Computed values

Compound; Symmetry; Functional; Remark; Cell volume per atom [Å³ per atom]; measured
Co₂Fe; No. 11; MEAM (force field); -; 11.4; -
Zn4SSe2Te; R3m; PBEsol; -; 22.9; -
Ba₂H₂Se; No. 139; PET-MAD-S 1.6+D3(BJ) (machine-learned potential); -; 23.7; -
AsBa₃Br₂Cl; No. 123; TM; -; 39.5; -
CaO₃Pd; No. 182; PBEsol; -; 13.3; -
C₃Nb₂Zr₂; No. 12; PET-OMAD-S (machine-learned potential); -; 13.5; -
AlIn3Ga4P6Sb2; Pm; PET-OMat-S (machine-learned potential); -; 25.1; -
BCo₆GeSi; No. 174; LDA; -; 9.8; -
ordered CuAl₀.₂₅Ga₀.₇₅O₂; No. 12; SevenNet-l3i5 (machine-learned potential); -; 11.1; -
NaPoSe₂; No. 141; PBEsol; -; 26.5; -
ordered Zr₀.₂₅Ti₀.₇₅N; No. 47; GFN1-xTB (tight binding); -; 9.4; -
Mo₆Nb₂W₃; No. 12; r2SCAN; -; 16.1; -
TaPt2; I4/mmm; PET-OMat-S (machine-learned potential); -; 16.4; TaPt2 (Cmcm): volume = 15.90 Å³/atom (diffraction)
HfTiCrSi2; Cmmm; PBEsol; -; 14.8; -
Mg₂Pd₂Sc; No. 164; PBEsol; -; 19.1; -
ordered PuSe₀.₇₅S₀.₂₅; No. 221; MACE-MPA-0 (machine-learned potential); -; 24.5; -
WCoGe; Pnma; MACE-MPA-0 (machine-learned potential); -; 13.3; -
BaO₂Zn; No. 33; HSE06; -; 17.2; BaO2Zn (P3121): volume = 17.00 Å³/atom (diffraction)
andalusite-type Al₂GeO₅; -; MACE-MPA-0 (machine-learned potential); -; 11.7; -
MgO₃Zr; No. 148; PBEsol; -; 11.5; -
Ba4Cd4P4Br3Cl; R3m; PET-MAD-S 1.6+D3(BJ) (machine-learned potential); -; 29.6; -
AgPt₂Se₃; No. 164; SOGGA; -; 19.5; -
Hf₄ScZn₅; No. 123; r2SCAN; -; 17.8; -
CoCr₄Fe₃Mn₃Si₅; No. 160; r2SCAN; doubtful; 11.7; -
Al₃Nb₂Pd; No. 194; r2SCAN; -; 15.6; -
Al₂AsGaIn₃N₃P₂; No. 1; PET-OMat-S (machine-learned potential); -; 18.3; -
CaGaBSnO6; R3; WC; doubtful: this method may have relaxed the cell to another structure than the given one; 12.1; -
Mg₂Pb₃Se₃Te₂; No. 44; r2SCAN; -; 28.3; -
C₂HfTa₂; No. 71; PET-OMAD-S (machine-learned potential); -; 13.4; -
Ag₂CuSc₃Se₆; No. 162; MACE-MPA-0 (machine-learned potential); -; 21.3; -
CdIn4Sb4Se; Cm; PET-OMat-S (machine-learned potential); doubtful; 35.4; -
Au₂TiZn₂; No. 63; PET-MAD-S 1.6 (machine-learned potential); -; 15.9; -